Calculated properties

Ag2ZnBr2I2 in P1 by HSE -> B0 13 GPa
ordered Ta₀.₅Nb₀.₅W₀.₅Mo₀.₅ in Cmmm, #65 by PET-MAD-S 1.6 (machine-learned potential) -> average volume per atom 16.9 Å³/atom
BaCoNi₃O₈ in R3̄m, #166 by r²SCAN (remark: without LO-TO splitting) -> highest Γ-point phonon frequency 631 1/cm
Ge₂Bi₂S₅, freestanding sheet by GGA-PBEsol -> theoretical band-gap energy 0.61 eV
TaCu6Ni2 in C2/m by MACE-MPA-0 (machine-learned potential) (remark: without LO-TO splitting) -> highest Γ-point phonon frequency 212 1/cm
HfCuSiP in P4/nmm, #129 by MACE-MPA-0 (machine-learned potential) -> B0 158 GPa
Rb2WClI2Br3 in Fmm2 by HSE (remark: doubtful) -> theoretical minimum vertical band gap 0.277 eV
Sc₂Rh₄ZnAl in P4/mmm, #123 by MACE-MPA-0 (machine-learned potential) -> lowest ω_opt(Γ) (< 0 if imaginary) 123.3 1/cm
Hf₂S₃ in C2/m, #12 by SevenNet-0 (machine-learned potential) -> formation energy -1.58 eV atom⁻¹
ordered PtS₀.₂Se₁.₆Te₀.₂ in P3m1, #156 by rSCAN -> theoretical band-gap energy 0.00 eV
Mn2Co3Sn in P-3m1 by HSE -> DOS near EF (about ±0.2 eV) 0.459 states/eV per atom, spin polarisation in the vicinity of the Fermi level -44.62 %, maximum site-projected spin moment 3.685 Bohr magnetons
YPb₃ in Pm3̄m, #221 by WC (remark: doubtful) -> DOS near EF (about ±0.2 eV) 0.540 states/eV per atom, Fermi velocity averaged over the Fermi surface 6.088 10⁵ m/s
GeHfO3 in Pm-3m, at 3 GPa by r²SCAN -> average volume per atom 13.4 Å³/atom
ordered Mg₀.₅Zn₀.₅LaIn in Cmme, #67 by GGA-PBEsol (remark: doubtful: it relaxed to a cell whose proportions differ from the given one's by over 8%) -> theoretical band-gap energy 0.00 eV
IrCu8 in I4/mmm by r²SCAN -> formation energy 0.04 eV atom⁻¹
TiRh in P4/mmm by GGA-PBEsol -> average volume per atom 14.4 Å³/atom [experimental value: volume = 14.95 Å³/atom (diffraction)]
Mg₅Ag₆In in Immm, #71 by WC -> DOS near EF (about ±0.4 eV) 0.267 states/eV per atom
Ti₄CoNi₃ in P1̄, #2, P-1 order with 50% unlike pairs by DFT-LDA (remark: doubtful: it includes the strain energy of another functional's geometry) -> formation energy -0.42 eV atom⁻¹
AgCuBi in I4/mmm, +2.4% uniaxial strain along [100] by r²SCAN -> DOS near EF (about ±0.2 eV) 0.432 states/eV per atom, strain energy per atom 2.493 meV/atom, tension-positive uniaxial stress 1.619 GPa
In4P2BiSb in Pmm2, -1% uniaxial strain along [100] by r²SCAN -> average volume per atom 30.8 Å³/atom
Sn2PtS6 in C2/m, -1% biaxial strain in the (001) plane by HSE06+D3 -> average volume per atom 21.7 Å³/atom
Nb₆GaSn in Pm3̄, #200, on the lattice of Nb6GaGe by AM05 -> theoretical band-gap energy 0.00 eV
PdSBr in C2/m, #12 by rev-vdW-DF2 -> average volume per atom 22.9 Å³/atom
TmCuGe in P6₃mc, #186, +2.4% uniaxial strain along [11-20], other dimensions held by GGA-PBEsol -> magnetization M 0.52 μB per atom